First-principles data

Within r²SCAN+rVV10, Ce-alloyed polar Pca2₁ Hf<sub>0.5</sub>Zr<sub>0.5</sub>O<sub>2</sub> with Ce on 6.25% of cation sites ((111) film, ε<sub>xx</sub> = ε<sub>yy</sub> = +2%, single SQS cell (Hf<sub>15</sub>Zr<sub>15</sub>Ce<sub>2</sub>O<sub>64</sub>)) (remark: not checked against measurements) is found to have an a of 5.315 Å, a lattice constant b of 5.113 Å and a cell length c of 5.126 Å.

Li2CdPb [Fm-3m] was studied in DFT-r2SCAN, where its lattice constant a equals 6.799 Å. In experiments on Li2CdPb (Fm-3m), a = 6.69 Å (diffraction).

h-BN-like Al<sub>0.67</sub>Sc<sub>0.33</sub>N with 8.33% Y substitution on the cation sublattice, layers constrained to be planar (wz (0001) in-plane lattice, ε<sub>∥</sub> = +3%, 1 SQS, Al<sub>28</sub>Sc<sub>16</sub>Y<sub>4</sub>N<sub>48</sub>) was studied in r²SCAN+rVV10 (remark: not checked against measurements), where its a equals 3.426 Å and its cell length c equals 4.442 Å.

wurtzite-phase ZnO with an uncompensated oxygen vacancy concentration of 6.25% of O sites (Zn<sub>48</sub>O<sub>45</sub> cell at its equilibrium lattice parameters) was studied in DFT (LDA) (remark: not checked against measurements), where its a equals 3.155 Å and its cell length c equals 5.090 Å.

Within DFT-PBEsol, wurtzite GaN with Sc on 50% of the cation sites ((0001) film at -3% biaxial strain, one quasi-random Ga24Sc24N48 cell) (remark: not checked against measurements) is found to have an a of 3.279 Å and a cell length c of 5.322 Å.

Ge-alloyed polar Pca2₁ Hf<sub>0.5</sub>Zr<sub>0.5</sub>O<sub>2</sub> with Ge on 18.8% of cation sites (fully relaxed Hf<sub>13</sub>Zr<sub>13</sub>Ge<sub>6</sub>O<sub>64</sub> supercell, one special quasi-random structure) was studied in r²SCAN+rVV10 (remark: not checked against measurements; the polar phase is strongly distorted), where its a equals 5.319 Å, its lattice constant b equals 4.966 Å and its cell length c equals 5.031 Å.

magnesium- and tungsten-codoped wurtzite GaN, with 6.25% and 2.08% of cation sites occupied, respectively (fully relaxed Ga<sub>44</sub>Mg<sub>3</sub>WN<sub>48</sub> supercell, one special quasi-random structure) was studied in DFT-PBEsol (remark: not checked against measurements), where its a equals 3.201 Å and its cell length c equals 5.196 Å.

Within DFT-PBEsol, Pb-alloyed RP Sr<sub>2</sub>TiO<sub>4</sub> (2 Sr → Pb per 4 f.u.) (lowest arrangement found, stress-free, space group P-1, the ideal Ruddlesden-Popper cell's axes a ≤ b) (remark: not checked against measurements) is found to have a lattice constant a of 3.876 Å, a lattice parameter b of 3.900 Å, a unit-cell dimension c of 12.583 Å, a volume per f.u. of 95.09 Å3, an average cation–anion–cation bond angle between linked octahedra of 175.6 deg and a maximum angular distortion of the unit cell from 90° of 1.4 deg.

Within DFT-PBEsol, perovskite-structured SrTiO<sub>3</sub> ((110) film, biaxial ε<sub>∥</sub> = -1%, SG Cm, pc axes a ≤ b) (remark: not checked against measurements; its symmetry isn't settled) is found to have a lattice constant a of 3.888 Å, a lattice parameter b of 3.888 Å, a unit-cell dimension c of 3.854 Å, a volume per f.u. of 58.24 Å3, an average cation–anion–cation bond angle between linked octahedra of 170.2 deg and a maximum angular distortion of the unit cell from 90° of 1.0 deg.

Within r²SCAN+rVV10, HfO<sub>2</sub>:Si (polar orthorhombic, Pca2_1) with Si on 3.12% of cation sites and 1.56% of O sites vacant, the vacancies uncompensated (fully relaxed Hf<sub>31</sub>SiO<sub>63</sub> supercell, one special quasi-random structure) (remark: not checked against measurements) is found to have an a of 5.233 Å, a lattice constant b of 5.000 Å and a cell length c of 5.015 Å.

lutetium-doped wurtzite Al<sub>0.67</sub>Sc<sub>0.33</sub>N (2.08% of cation sites) (fully relaxed Al<sub>31</sub>Sc<sub>16</sub>LuN<sub>48</sub> supercell, one special quasi-random structure) was studied in DFT-r2SCAN (remark: not checked against measurements), where its a equals 3.277 Å and its cell length c equals 5.018 Å.

rutile TiO<sub>2</sub> codoped with 1 Ba_Ti and 2 F_O per 16 f.u. (most stable ordering identified (P1), optimized at zero stress, undistorted rutile axes labeled so that a ≤ b) was studied in r²SCAN+rVV10 (remark: not checked against measurements; the rutile cell is partly reconstructed; the rutile cell can't hold a distortion that may lower it), where its lattice constant a equals 4.645 Å, its lattice parameter b equals 4.663 Å, its unit-cell dimension c equals 3.028 Å, its volume per f.u. equals 32.78 Å3 and its maximum angular distortion of the unit cell from 90° equals 1.0 deg.